Computed values

crystal & space group & case & theory & remark & result & measured \\
\hline
TaTi2NbO8 & Pmmm & - & DFT (LDA) & - & DOS near E$_F$ (about ±0.4 eV) 0.586 states/eV per atom; maximum local spin moment 0.009 μ_B & - \\
orthorhombic ZrSnSe$_4$ & Cmmm & at 3 GPa & rev-vdW-DF2 & - & mean atomic volume 26.6 Å³/atom & - \\
rhombohedral K$_2$CaC$_2$O$_6$ & R$\bar{3}$m & +3% biaxial strain in the (0001) plane & PBEsol+D3 & doubtful & hole effective mass (harmonic mean over directions) 2.463 mₑ & - \\
trigonal ordered In$_{0.75}$Ga$_{0.25}$N & P3m1 & - & SevenNet-l3i5+D3(BJ) (machine-learned potential) & - & mean atomic volume 14.7 Å³/atom & - \\
trigonal Nb$_3$RuN$_4$ & P3m1 & +1.5% biaxial strain in the (0001) plane & DFT-PBE & - & DOS near E$_F$ (about ±0.2 eV) 0.456 states/eV per atom & - \\
hexagonal LiAuSe & P6$_3$/mmc & - & DFT-PBEsol & - & heat of formation -0.48 eV/atom & - \\
tetragonal Ti$_2$Ag & I4/mmm & at 3 GPa & DFT-r2SCAN & - & DOS near E$_F$ (about ±0.2 eV) 0.627 states/eV per atom; Fermi velocity averaged over the Fermi surface 3.630 10⁵ m/s & - \\
tetragonal LiAg$_2$SbI$_6$ & P4/m & - & PBE+D3(BJ) & doubtful: the gap is so narrow that the bands may be crossed or inverted & calculated minimum direct band gap 0.039 eV & - \\
wurtzite InAs & P63mc & - & DFT (LDA) & - & mean atomic volume 27.4 Å³/atom & InAs (F-43m): volume 27.79 Å³/atom (diffraction) \\
trigonal ScB$_2$N$_3$ & P$\bar{3}$m1 & on the lattice of AlB2N3 & DFT (LDA) & doubtful & DOS near E$_F$ (about ±0.4 eV) 0.305 states/eV per atom & - \\
PbHg2ZnTe4 & Pmm2 & +0.5% biaxial strain in the (001) plane & DFT-PBE & - & mean atomic volume 38.1 Å³/atom & - \\
Hg2SSe & P3m1 & -3% biaxial strain in the (0001) plane & Stillinger-Weber (force field) & - & mean atomic volume 25.7 Å³/atom & - \\